We ran BLYP on tetragonal Pt₂Si and found that its calculated band gap is 0.00 eV.
When Pb3 S5 Zn2 (C2/m) is calculated with PBEsol, the formation energy per atom is -0.50 eV atom⁻¹.
When Be1 Cd4 Se1 Te4 (R3m) is calculated with r2SCAN, the average volume per atom is 31.4 A^3/atom.
When Al4 Ga2 Ni1 Y1 (P4/mmm) is calculated with MACE-MPA-0 (machine-learned potential), the bulk modulus K is 85 GPa.
When Al4 Ta2 Ti1 (I4/mmm) is calculated with EAM (force field), the single-crystal elastic constant C44 is 25.64 GPa, the ν (Hill average) is 0.405, the polycrystalline longitudinal sound velocity is 4.507 km s⁻¹, the polycrystalline transverse sound velocity is 1.802 km s⁻¹ and the Debye temperature from elastic constants is 231.1 K.
In the lab, Cs2NaYI6 (P21/c) shows an optical gap of 3.65 eV (powder, diffuse reflectance). We ran LDA on double perovskite Cs₂NaYI₆ and found that its calculated minimum direct band gap is 3.044 eV.
When Cs2KZrOH5 (I4mm) (+0.5% uniaxial strain along [100]) is calculated with r2SCAN (remark: without LO-TO splitting), the highest phonon wavenumber at q = 0 (without LO–TO splitting) is 1456 cm-1.
We ran TM on NbMoPd (P4/nmm) (+1% biaxial strain in the (001) plane) and found that its D(E) averaged from about 0.2 eV below to about 0.2 eV above EF is 0.695 states/eV per atom, its elastic strain energy is 3.125 meV per atom and its mean in-plane normal stress in the tension-positive convention is 3.366 GPa.
We ran LDA on K2 Se4 Ta1 Tl1 (I4̄2m) (remark: doubtful: it includes the strain energy of another functional's geometry) and found that its formation energy per atom is -0.85 eV atom⁻¹.
When Mg2 Pt1 Sr1 (R3m) is calculated with SevenNet-l3i5 (machine-learned potential), the bulk modulus K is 42 GPa.
When In1 O4 W1 (Cmmm) (+3% equibiaxial strain in (001)) is calculated with vdW-DF-cx, the D(E) averaged from about 0.2 eV below to about 0.2 eV above EF is 0.201 states/eV per atom, the elastic strain energy is 18.54 meV per atom and the mean in-plane normal stress in the tension-positive convention is 7.872 GPa.
When L12 Pt₃Ag (+0.8% equibiaxial strain in (001)) is calculated with PBEsol+SOC (remark: doubtful), the D(E) averaged from about 0.2 eV below to about 0.2 eV above EF is 1.004 states/eV per atom.
We ran PBEsol on S1 Sc4 (R3̄m) (under an applied pressure of 0.5 GPa) and found that its average volume per atom is 21.7 A^3/atom.
We ran PBEsol on LaCuAgGe2 (I-4m2) (remark: without LO-TO splitting) and found that its highest phonon wavenumber at q = 0 (without LO–TO splitting) is 245 cm-1.
When Mg5 Sn2 Ti1 (C222) (using the Mg₅TiAl₂ cell parameters) is calculated with r2SCAN, the magnetic moment per atom is 0.19 μB/atom.
When Mg1 O3 Zn2 (Immm) is calculated with LDA (remark: doubtful: it includes the strain energy of another functional's geometry), the energy relative to the Imm2 phase is 19.13 meV per atom.